ScV3Ir12 (space group Im-3m) | SOGGA | volume 13.8 Å³ per atom
RbK4CuSb2 (space group R-3m) | r²SCAN | lattice constant a 5.970 Å | lattice constant c 28.31 Å | density 3.129 g/cm³ | mean distance to the nearest neighbour 3.169 Å | shortest distance between two atoms 2.478 Å
CaLaPdCu (space group Pm) | r²SCAN | volume 24.5 Å³ per atom
CdMn2Br6 (space group C2/m) | rev-vdW-DF2 | largest spin moment on one atom 4.404 μB
HgSb2SeSCl2 (space group Cm) | HSE06 (remark: doubtful: it relaxed to a cell whose proportions differ from the given one's by over 8%) | calculated band gap 1.78 eV
Ba2AgZn4Ge3 (space group P-4m2), substitutional Mg on the Ag site, 1/4 substitution | PBEsol | density of states within about 0.4 eV of the Fermi level 0.340 states/eV per atom
BaPd2SnSb (space group P4/nmm), neutral Ba vacancy, 30-atom cell | r²SCAN | density of states within about 0.4 eV of the Fermi level 0.525 states/eV per atom
MoNi9Ga2 (space group P4/mmm), neutral Ni vacancy (site 1 of 4), 48-atom simulation cell | BEEF-vdW | density of states within about 0.4 eV of the Fermi level 0.756 states/eV per atom
Hf2TiC2 (space group C2/m), (100) surface, 9.5 Å film | r2SCAN+SOC | density of states within about 0.2 eV of the Fermi level 0.566 states/eV per atom
Mg4CuGa (space group C2/c), (001) face, 9.5 Å thin film | SG4 (remark: doubtful: it includes the strain energy of another functional's geometry) | surface energy 0.99 J/m²
MoCuAl4 (space group P4/mmm), (101) surface, 6.7 Å film | PET-OMAD-S (machine-learned potential) (remark: doubtful: the cells may differ in a second way, such as a distortion that only some of them made, so their differences needn't come from the stated change) | surface energy 1.01 J/m²
Ge3Si (space group Cmcm), neutral Cu interstitial, 32-atom simulation cell | GFN1-xTB (tight binding) | calculated gap between filled and empty levels 0.000 eV
Ca2MnN3 (space group P-1), (001) surface, 17.3 Å film | PBEsol | surface energy 1.05 J/m²
Sr4YTe5 (space group I4/m), neutral Y on the Te site (next to 4 Sr and 2 Y), relative to the pure elements, supercell of 30 atoms | PBEsol | formation energy 7.08 eV
BaBiBS4 (space group P-1) | DD-RSH-CAM | calculated widest gap near the Fermi level 3.364 eV | calculated gap between filled and empty levels 3.364 eV; vs experiment: BaBiBS4 (C2/m): band gap 2.34 eV (experimental value quoted from Geng et al.)
Hf5In (space group P-62m), (10-10) face, 4.7 Å thin film | r²SCAN | calculated band gap 0.00 eV